First-principles data

monoclinic BaBiO3 (C2/m), Ag substituting for Bi (site 1 of 2), 1 in 6; GGA-PBEsol; lattice constant a 10.51 Å; unit cell dimension b 6.065 Å; c-axis length 6.105 Å; average distance from the impurity site to the 6 nearest atoms 2.224 Å; relative change in mean atomic volume -3.453 %
Sc2AuAg3 (P4mm, tetragonal), magnesium atom occupying a scandium lattice site (next to 9 Ag and 1 Au), 1-in-8 replacement; HSE; density of states within about 0.4 eV of the Fermi energy 0.351 states/eV per atom
CoGa4Al (I4/mcm, tetragonal), zinc atom occupying an aluminum lattice site, 1-in-4 replacement; r2SCAN+SOC (remark: doubtful: it includes the strain energy of another functional's geometry); substitutional energy 0.51 eV
AgCu3 (P4/nmm), (100) surface, 8.2 Å film; DFT-LDA; computed electronic band gap 0.00 eV
LaVO4 (I41/a), (001) surface, 8.9 Å film; HSE; computed electronic band gap 4.57 eV; vs expt.: bulk LaVO4 (monoclinic monazite, P21/c): band gap 3.5 eV (powder)
ilmenite-type magnesium metagermanate (R-3, rhombohedral), phosphorus atom occupying a germanium lattice site, 1-in-14 replacement; HSE; computed maximum bandgap in the neighbourhood of the Fermi energy 5.720 eV; computed energy gap between occupied and unoccupied states 0.000 eV; vs expt.: undoped MgGeO3 (Pbca): optical gap 5.68 eV (polycrystal, 295 K, diffuse reflectance)
PdCu5 (Cmmm, orthorhombic); r²SCAN; V/N 12.1 Å3/atom
KAu2PSe4 (I222, orthorhombic), germanium atom occupying a phosphorus lattice site, 1-in-4 replacement; HSE; computed maximum bandgap in the neighbourhood of the Fermi energy 1.236 eV; computed energy gap between occupied and unoccupied states 0.000 eV
TlCr5Se8 (P-1), Ni substituting for Cr (site 1 of 3), 1 in 10; HSE; computed maximum bandgap in the neighbourhood of the Fermi energy 0.271 eV; computed energy gap between occupied and unoccupied states 0.225 eV; M_tot per cell 28 μB; highest spin magnetic moment among all atomic sites 3.184 μB
Si (Ia-3), Be substituting for Si, 1 in 64; PET-OMat-S (machine-learned potential); substitutional energy 1.03 eV
Mg4ScSe5 (I4/mmm, tetragonal); r2SCAN+SOC (remark: doubtful: it includes the strain energy of another functional's geometry); formation energy -1.50 eV atom⁻¹
In3Te4 (R-3m, rhombohedral), lead atom occupying an indium lattice site (site 1 of 2), 1-in-12 replacement; r²SCAN; density of states within about 0.4 eV of the Fermi energy 0.208 states/eV per atom
Ca2LaSe3 (P-3m1, trigonal), bromine atom occupying a selenium lattice site (next to 3 Ca and 3 La), 1-in-12 replacement; AM05; density of states within about 0.4 eV of the Fermi energy 0.312 states/eV per atom
Ca2HfO4 (Pbam), Bi substituting for Hf, 1 in 4; rev-vdW-DF2; computed maximum bandgap in the neighbourhood of the Fermi energy 2.102 eV; computed energy gap between occupied and unoccupied states 0.000 eV
MnCoS2 (P-4m2, tetragonal), 2D form, 1L nanosheet; rev-vdW-DF2; formation energy -0.57 eV atom⁻¹
europium hydride bromide (P4/nmm, tetragonal); PET-OMat-S (machine-learned potential); modulus of rigidity (Hill average) 16.46 GPa; VRH Young's modulus 40.12 GPa; elastic constant C11 68.73 GPa; elastic constant C12 19.89 GPa; elastic constant C13 20.40 GPa; elastic constant C33 17.31 GPa
Na2Nb2Se3S (P3m1, trigonal), neutral vacant sodium site (next to 3 S and 3 Se), pure-element reservoirs, 32-atom supercell; AM05 (remark: doubtful: it includes the strain energy of another functional's geometry); E_form 1.17 eV
V3WCr (C2/m); GGA-PBEsol (remark: without LO-TO splitting); maximum zone-center phonon frequency (no LO-TO splitting) 310 1/cm
MgYAlGe2 (P3m1, trigonal), copper atom occupying a germanium lattice site (next to 1 Al, 3 Mg and 3 Y), 1-in-12 replacement; BEEF-vdW; density of states within about 0.4 eV of the Fermi energy 0.274 states/eV per atom
TaNbAl2 (P4/mmm), Mo substituting for Ta, 1 in 8; MS1; density of states within about 0.4 eV of the Fermi energy 0.491 states/eV per atom
TiPdAu6 (C2/m), Cd substituting for Pd, 1 in 4; r²SCAN; density of states within about 0.4 eV of the Fermi energy 0.523 states/eV per atom
Al4PAs2Sb (Amm2, orthorhombic), tellurium atom occupying an arsenic lattice site, 1-in-12 replacement; r²SCAN; computed maximum bandgap in the neighbourhood of the Fermi energy 1.120 eV; computed energy gap between occupied and unoccupied states 0.000 eV
γ-Nb4N3 (I4/mmm), Hf substituting for Nb (5-fold site), 1 in 20; GAM; density of states within about 0.4 eV of the Fermi energy 0.423 states/eV per atom
Pt3Si (Pnma, orthorhombic); PET-OMat-S (machine-learned potential); formation energy -0.50 eV atom⁻¹; vs expt.: Pt3Si (phase not stated): formation enthalpy -211 kJ/mol (298 K)
gurimite (barium orthovanadate), aluminum atom occupying a vanadium lattice site, 1-in-4 replacement; r²SCAN; M_tot per cell 2 μB; highest spin magnetic moment among all atomic sites 0.602 μB
Fe3Co3Pt (I4mm); EV93; density of states within about 0.4 eV of the Fermi energy 0.744 states/eV per atom; spin polarisation of the electronic states near the Fermi level -59.54 %; highest spin magnetic moment among all atomic sites 2.817 μB
Nb2CSe2 (P-3m1), neutral Nb interstitial, 35-atom cell; HSE; density of states within about 0.4 eV of the Fermi energy 0.348 states/eV per atom
Zr2FePtSb2 (I-42d, tetragonal), neutral iron-on-platinum antisite defect, periodic cell with 24 atoms; r²SCAN (remark: doubtful: the moment doesn't fit the electron count, so bands are partly filled on this k-mesh); M_tot per cell 1.556 μB; highest spin magnetic moment among all atomic sites 1.861 μB
D019 trititanium aluminide; GGA-PBEsol; V/N 16.1 Å3/atom; vs expt.: volume 16.72 Å³/atom (300 K, diffraction)
ScTi2Ir9 (P4/mmm, tetragonal); BLYP (remark: doubtful: it includes the strain energy of another functional's geometry); formation energy -0.68 eV atom⁻¹
La3Ga6SiGe5 (R3, rhombohedral); PET-OMat-S (machine-learned potential); aggregate shear-wave velocity V_S 2.400 km/s; Debye temperature derived from elastic moduli 278.8 K
CoNi2InSb (P-6m2, hexagonal), (11-20) face, 8.2 Å thick; optB88-vdW; E_vac − E_F 4.45 eV